AlHf2NbO8 (I-4m2) by PBEsol → volume 12.0 Å³/atom
GdY3Al4O12 (Pm) by SevenNet-0 (machine-learned potential) → lowest q = 0 optical phonon frequency ν<sub>opt</sub> (minus sign if imaginary) 103.7 cm^-1
AgCuHgSnTe4 (I-4), -1.5% uniaxial strain along [100] by HSE06 → calculated energy gap 0.24 eV
PbS<sub>4</sub>SnZn<sub>2</sub> (R3m, no. 160) by PBEsol → DOS within ~0.2 eV of E<sub>F</sub> 0.083 states/eV per atom
M'-LuO<sub>4</sub>Ta (P2/c, no. 13), (010) plane strained biaxially by -0.75% by r2SCAN → effective mass of electrons 1.94 m₀
CClN (I4mm), at 2 GPa by PET-OMAD-S+D3(BJ) (machine-learned potential) → volume 18.7 Å³/atom [measured: CClN (Pmmn) at ambient pressure: volume 21.63 Å³/atom (diffraction)]
As<sub>2</sub>F<sub>2</sub>O<sub>6</sub>Zr (P-3m1, no. 164), +2.4% strain applied along the [0001] axis by B1WC → calculated lowest direct bandgap 5.645 eV
Rh3Co13 (Cmm2), +2% biaxial strain in the (010) plane by PBEsol → volume 11.3 Å³/atom